First-principles data

trigonal NbSiTa (P3m1) by DFT-r2SCAN -> elastic Debye temperature 267.3 K
orthorhombic B2NP (Amm2) by PBE+D3(BJ) -> elastic Debye temperature 831.1 K
beta-Mg2Si, -1.6% equibiaxial strain in (001) by DFT-PBEsol -> elastic Debye temperature 584.9 K; vs experiment: unstrained Mg2Si (Fm-3m): Debye temperature 398 K
tetragonal ordered Sc0.5In0.5N (P4/nmm), superlattice with a 2 + 2 repeat by DFT-PBEsol -> elastic Debye temperature 624.0 K
cubic In2Zn (Fm-3m) by DFT-r2SCAN -> elastic Debye temperature 172.6 K
trigonal AgNiSn2 (P-3m1) by DFT-r2SCAN -> elastic Debye temperature 257.9 K
orthorhombic Co2Si2Zr (Fmmm) by PET-OMAD-S (machine-learned potential) -> elastic Debye temperature 558.8 K
hexagonal AsNb (P6_3/mmc) by DFT-r2SCAN -> elastic Debye temperature 358.6 K; vs experiment: AsNb (Weyl semimetal phase, I41md): Debye temperature 450 K (single crystal, calorimetric, thermal relaxation calorimetry)